DFT results

## Ni3ZnSrO8 (space group R-3m), temperature: 300
Boltzmann equation in PET-OMat, on a structure that the potential relaxed and DFT didn't results
relative weight of the Wigner coherence term in κ_lat at 300 K (BTE with an ML interatomic potential): 7.48 %
four-phonon scattering rate normalized to the total rate for heat-carrying phonons at 300 K (BTE with MLP force constants): 3.3 %
Λ_50 at 300 K (phonon BTE, MLIP): 12.3 nm
κ_L along a at 300 K (MLIP, BTE): 6.20 W/(m K)
lattice thermal conductivity κ_b at 300 K from BTE calculations with an ML potential: 6.20 W/(m K)
lattice thermal conductivity κ_L in the c direction at 300 K from the phonon BTE with a machine learning interatomic potential: 3.79 W/(m K)

## PdHf2 (space group I4/mmm)
Ziman's formula (on r2SCAN's electron-phonon coupling, with PBEsol's spin-orbit correction) results
temperature coefficient of the phonon-limited resistivity at 300 K (r2SCAN, with any spin-orbit correction): 0.347 % per K

## Ag2ZnSnS4 (space group I-42m)
HSE06 hybrid DFT results
calculated minimum direct energy gap: 1.36 eV
calculated electronic band gap E_g with SOC included: 1.34 eV

## CoC4N2H4Cl2 (space group Cmmm)
time-dependent r2SCAN results
energy loss at the strongest EEL peak by time-dependent density functional theory: 23.6 eV

## MgSeO3 (space group Pnma)
r2SCAN+rVV10 results
density: 4.48 g/cm^3
energy relative to competing phases: 17 meV atom⁻¹
cohesive energy of the solid: 4.43 eV/atom

## Ag2BeSiS4 (space group I-4), (100) surface
r2SCAN meta-GGA results
specific surface energy: 0.61 J/m²

## double perovskite WFeCa2O6
r2SCAN+U results
max. atomic moment: 3.44 Bohr magnetons
net magnetization: 0.00 T
E(lowest non-FM order) − E(FM): -7 meV per magnetic atom

## Ti6PdIn (space group Pm-3)
r2SCAN meta-GGA results
ΔH_f: -0.25 eV/atom

## Ba3Sn2 (space group P43212)
r2SCAN+rVV10 with the gap of HSE06, with independent particles results
imaginary part of the film's refractive index at 365 nm: 2.44
n_film(365 nm): 2.34

## gamma-TeO2 (space group P2_12_12_1)
r2SCAN meta-GGA results
ΔH_f: -1.06 eV/atom
observed: TeO2 (P41212): formation enthalpy -322.4 kJ/mol (298 K)

## alpha-Al2O3
r2SCAN, quasi-harmonic to first order results
mean linear thermal expansion coefficient at 300 K from r2SCAN: 5.6 ppm/K
linear thermal expansivity α averaged from 300 K to 1000 K using the r2SCAN meta-GGA: 7.7 ppm/K
thermodynamic Gruneisen parameter γ_th at T = 300 K from the r2SCAN meta-GGA: 1.36
r2SCAN thermal pressure coefficient at 300 K: 4.18 MPa/K
observed: linear thermal expansion coefficient 7.5 10⁻⁶/K (α, mean up to 1000 C), Grüneisen parameter 1.31 (α, 293 K)

## RaTe3O8 (space group P4_2/m)
r2SCAN+rVV10 results
density: 7.19 g/cm^3
energy relative to competing phases: 45 meV atom⁻¹
cohesive energy of the solid: 4.20 eV/atom

## Y2SrO4 (space group Pnma), temperature: 300
Boltzmann equation in r2SCAN results
isotropic average of the lattice thermal conductivity tensor at 300 K (Boltzmann transport, r2SCAN meta-GGA): 4.41 W/(m K)
smallest eigenvalue of the κ_L tensor at 300 K (r2SCAN-BTE): 2.87 W/(m K)
ratio of maximum to minimum directional lattice thermal conductivity at 300 K from the Boltzmann transport equation with the r2SCAN functional: 2.48
mean phonon Γ/ω (r2SCAN, 300 K): 2.4 %
off-diagonal fraction κ_OD/κ_L at 300 K (BTE, r2SCAN): 10.64 %
observed: thermal conductivity 7.6 W/(m K) (polycrystal, 99% dense, 300 K, laser flash with DSC heat capacity)

## (010) MoTmO4F surface (space group P2_1/c)
r2SCAN+rVV10 results
specific surface energy: 0.66 J/m²

## (100) G-phase Ni16Sc6Si7 surface
r2SCAN meta-GGA results
specific surface energy: 2.14 J/m²

## α-V2Cu3O8 (space group P-1)
r2SCAN+U results
MFP above which phonons contribute half of κ_L at 300 K from the Boltzmann transport equation with r²SCAN+U: 6.7 nm
4-phonon to total scattering rate ratio τ_4ph⁻¹/τ_tot⁻¹ for heat-carrying modes (phonon BTE, r2SCAN+U, 300 K): 22.7 %
r2SCAN+U isotope effect P = κ_pure/κ_nat − 1 on the lattice thermal conductivity at 300 K: 0.34 %

## AgNa2KO2 (space group Pnnm)
r2SCAN meta-GGA results
compression modulus: 37 GPa

## B2 LuMg (space group Pm-3m)
r2SCAN meta-GGA results
ΔH_f: -0.04 eV/atom

## GdFeO3-type VTbO3
r2SCAN meta-GGA results
density: 7.60 g/cm^3

## Al3GaN4 (space group Pm)
r2SCAN with the gap of HSE06, with independent particles results
imaginary part of the film's refractive index at 532 nm: 0.00
n_film(532 nm): 2.09

## (100) NiCeTeO6 surface (space group P4_2nm)
r2SCAN+U results
specific surface energy: 1.04 J/m²

## SnHgK2Se4 (space group I-42m)
HSEsol results
high-frequency dielectric constant ε_∞: 5.70
lowest Γ-point optical vibrational wavenumber: 40 cm-1
frequency of the highest optical mode at the Γ point (LO–TO splitting included): 261 cm-1

## defect chalcopyrite Ga2CdSe4
a thermal average over PBEsol's bands (fitted to HSE06's, with spin-orbit coupling) results
hole conductivity effective mass (HSE06 bands): 0.850 m_e

## Sc2CaTe4 (space group P2/m)
r2SCAN meta-GGA results
modulus of rigidity (G): 25 GPa
modulus of elasticity in tension: 61 GPa

## ZnHf4N2 (space group P6_3/mmc)
r2SCAN meta-GGA results
calculated band gap E_g: 0.00 eV

## (101) Ir2Ho2Si surface (space group C2/c)
r2SCAN meta-GGA results
electron work function: 3.71 eV

## Cu3Ga3SiTe8 (space group P-4)
r2SCAN meta-GGA results
maximum directional lattice thermal conductivity at 300 K from the Boltzmann transport equation with r2SCAN: 7.06 W/(m K)

## PdTeSe (space group P3m1)
rev-vdW-DF2 results
density: 7.82 g/cm^3
energy relative to competing phases: -7 meV atom⁻¹
density of states at the Fermi energy: 0.47 per eV per atom

## Ga3AlP4 (space group P-43m), (331) surface
r2SCAN+rVV10 results
remark: may be polar
specific surface energy: 1.34 J/m²

## ZnNd4S3 (space group I4/mmm)
r2SCAN meta-GGA results
r2SCAN resistivity of a square wire of width 8 nm at 300 K, including any spin-orbit correction: 47.1 μΩ-cm
τ_Drude (300 K, r2SCAN, SOC-corrected where applicable): 18.8 fs
phonon-limited resistivity at 77 K from the Ziman formula (r2SCAN, including any spin-orbit correction): 6.42 μΩ-cm
bare plasma frequency from the r2SCAN functional, after any correction for spin-orbit effects: 2.53 eV
relative temperature coefficient of the electron-phonon resistivity, d(ln ρ)/dT, at 300 K: 0.363 % per K
resistivity along the most resistive direction divided by that along the least resistive (r²SCAN, any spin-orbit correction included): 1.41

## SnTi8Si7 (space group P-1)
r2SCAN meta-GGA results
ΔH_f: -0.68 eV/atom

## CoMn (space group Pm-3m)
r2SCAN+rVV10 results
average volume per atom: 11.3 Å3/atom